{"compound": "RbYS2", "space_group": "R-3m", "system": "at 0.5 GPa", "method": "HSE06@PBE", "calculated band gap [eV]": 3.29, "observed": "RbYS2 (R-3m): optical gap 4.04 eV (at room temperature, from photoluminescence excitation spectra, on an Eu-doped single crystal)"}
{"compound": "trigonal TiTaSnSe6", "space_group": "P3m1, no. 156", "system": "on the lattice of HfTaSnSe6", "method": "r²SCAN+D3(BJ)", "density of states within about 0.2 eV of the Fermi level [states/eV per atom]": 0.356}
{"compound": "KAlC2O6", "space_group": "R-3", "method": "r2SCAN", "volume [Å³/atom]": 11.4}
{"compound": "orthorhombic Ga3AlNAs3", "space_group": "Amm2, no. 38", "method": "PBEsol", "volume [Å³/atom]": 19.6}
{"compound": "Ga2Te2S3", "space_group": "C2/m", "method": "r²SCAN+rVV10", "remark": "doubtful: the cell and its end members may not have kept one structure", "energy of mixing from Ga2Te5 and Ga2S5 in the C2/m structure [meV/atom]": -2.869}
{"compound": "cubic Rb2LiMoF6", "space_group": "Fm-3m, no. 225", "method": "r²SCAN+D3(BJ)", "volume [Å³/atom]": 14.2}
{"compound": "trigonal ordered Cd0.25Zn0.75S0.625Se0.375", "space_group": "P3m1, no. 156", "method": "PET-OMat-S (machine-learned potential)", "lowest optical phonon at the zone centre (negative if imaginary) [cm⁻¹]": 22.26, "mean lattice thermal conductivity at 300 K [W/(m K)]": 4.293, "lattice thermal conductivity across the c axis at 300 K [W/(m K)]": 4.902, "lattice thermal conductivity along the c axis at 300 K [W/(m K)]": 3.077, "mean lattice thermal conductivity at 300 K with a single isotope of each element [W/(m K)]": 4.404}
{"compound": "rhombohedral Sc2Co3Ga", "space_group": "R-3m, no. 166", "system": "at 10 GPa", "method": "WC", "density of states within about 0.2 eV of the Fermi level [states/eV per atom]": 1.104}
{"compound": "Mg6LaZr", "space_group": "P4/mmm", "method": "BLYP", "density of states within about 0.2 eV of the Fermi level [states/eV per atom]": 0.614}
{"compound": "hexagonal ZrCuSn", "space_group": "P-6m2, no. 187", "system": "on the lattice of ZrCuGa", "method": "r2SCAN", "calculated band gap [eV]": 0.00}
{"compound": "trigonal ordered Cd0.5Zn0.5S", "space_group": "P3m1, no. 156", "method": "TPSS", "calculated smallest direct gap [eV]": 1.578}
{"compound": "tetragonal TiNb2Al", "space_group": "P42/mmc, no. 131", "method": "MACE-MPA-0 (machine-learned potential)", "energy of formation [eV/atom]": -0.22}
{"compound": "hexagonal SnCN2", "space_group": "P63/mmc, no. 194", "method": "PBEsol", "volume [Å³/atom]": 16.1}
{"compound": "orthorhombic ZrMoN", "space_group": "Pmn21, no. 31", "method": "r2SCAN", "density [g/cm³]": 8.091, "mean distance to the nearest neighbour [Å]": 2.146, "lattice constant a [Å]": 3.095, "lattice constant b [Å]": 5.391, "lattice constant c [Å]": 4.950, "mean distance from the Zr site to its 3 nearest neighbours [Å]": 2.235}
{"compound": "Fe3Pt2Pd", "space_group": "P4/mmm", "method": "EAM (force field)", "volume [Å³/atom]": 13.0}
{"compound": "orthorhombic AlSnSeS", "space_group": "Ima2, no. 46", "method": "revTPSS", "remark": "doubtful: it includes the strain energy of another functional's geometry", "energy of mixing from AlSnS2 and AlSnSe2 in the I4/mcm structure [meV/atom]": -0.638}